First-principles data

At the PBEsol+D3(BJ) level, Ga2TeSe (P3m1, #156) shows a cell volume per atom of 25.5 Å³/atom.

According to DFT-PBEsol, a Ga2NP(11-20) slab (R3m, #160) (3.5 Å film) has an electron affinity of 3.36 eV.

According to LAK, a neutral Ta vacancy in Ta2VC3 (I4/mmm) (30-atom cell) has a density of states within about 0.4 eV of the Fermi energy of 0.347 states/eV per atom.

At the DFT-PBEsol level, a neutral K monovacancy in potassium iron arsenide (KFe2As2) (I4/mmm, #139) (25-atom cell, from the pure elements) shows an E_f of 1.58 eV.

At the DFT-PBE level, Hg2TeSe (P-4m2, #115) shows an E_mix (ref. HgTe and HgSe, both F-43m) of 10.40 meV per atom.

According to SevenNet-0 (machine-learned potential), Li3Ga2AlS5O (Cm, #8) has a formation energy per atom of -1.15 eV atom⁻¹.

According to DFT-HSE06, a 2H-Ge(0001) slab (10.1 Å film, hydrogen-capped) has a calculated E_gap of 0.77 eV.

At the DFT-PBE level, the (11-20) facet of Co-Cu compound CoCu (P-6m2, #187) (6.1 Å film) shows a net magnetic moment μ of 0.86 μB per atom.

At the PET-MAD-S 1.6 (machine-learned potential) level, ZnInAlS4 (R3m) (remark: without LO-TO splitting) shows a highest-frequency Γ mode without LO–TO splitting of 464 cm-1.

At the DFT-PBEsol level, the (110) facet of tungsten rhenium boride (WReB) (Fmmm, #69) (8.1 Å film) shows a density of states within about 0.2 eV of the Fermi energy of 0.733 states/eV per atom.

According to DFT-PBE, the Ti-Mo compound TiMo2 (Fmmm, #69) has a length of lattice vector a of 3.152 Å, a unit-cell edge length b of 4.569 Å, a lattice parameter c of 13.27 Å, a volumetric mass density of 8.337 g/cm^3, an average nearest-neighbor distance of 2.697 Å and a shortest interatomic contact of 2.679 Å.

At the DFT-r2SCAN level, neutral O at an interstitial site in Hf5C4N (R-3m, #166) (30-atom cell, from the pure elements) shows an E_f of 0.91 eV.

According to GLLB-SC, MgCd3Se2Te2 (P3m1) has a calculated minimum direct energy gap of 1.112 eV.

At the DFT (LDA) level, a neutral Ge monovacancy (site 4 of 4) in Sn3Si5C4Ge4 (P3m1, #156) (48-atom cell) (remark: doubtful: the cells may differ in a second way, such as a distortion that only some of them made, so their differences needn't come from the stated change) shows a density of states within about 0.4 eV of the Fermi energy of 0.122 states/eV per atom.

According to DFT-PBEsol, LiSbTe2 (P-3m1, #164) has an effective mass of electrons of 0.13 m0.

According to r2SCAN+rVV10, an In-for-W substitution in niobium tungsten sulfide (NbWS4) (P-3m1, #164) (16.7% In) (remark: doubtful) has a density of states within about 0.4 eV of the Fermi energy of 0.431 states/eV per atom.

According to mBJ, Si2GeO6 (C2, #5) has an effective mass of electrons of 0.64 m0.

According to DFT-HSE06, Bi substituting for Te (next to 1 Cd and 3 Hg) in Cd2HgSTe2 (P3m1) (1 in 8) (remark: doubtful) has a net spin magnetization integrated over the cell of 0.018 μB and a highest spin moment of any atom of 0.003 μB.

At the DFT-PBE level, a neutral O monovacancy (site 3 of 3) in Ge3SiO8 (C2/m, #12) (36-atom cell, from the pure elements) (remark: doubtful: it includes the strain energy of another functional's geometry) shows an E_f of 3.98 eV.

According to PBE+D3(BJ), CdI2-type PtSe2 has a cell volume per atom of 19.7 Å³/atom. In the lab, it shows a volume of 20.18 Å³/atom (diffraction).

According to DFT-PBE, a (11-20)-cut slab of Si3C (about 8 Å thick, with Ge for the outermost Si) has a density of states within about 0.2 eV of the Fermi energy of 0.268 states/eV per atom.

At the MACE-MPA-0 (machine-learned potential) level, a Si-for-B substitution (next to 2 N) in B4N3P (Cm, #8) (1 in 16) shows a substitutional energy of 2.45 eV.

According to DFT-PBE, a (100)-cut slab of palladium silicide (PdSi) (about 11 Å thick, with Al for the outermost Si) has a calculated E_gap of 0.00 eV.

At the HSE06@PBE level, the (10-10) facet of tin oxide (SnO2) (P3121, #152) (7.6 Å film) shows an electron affinity of 5.37 eV. Measurements on SnO2 (P42/mnm) find an electron affinity of 4.45 eV.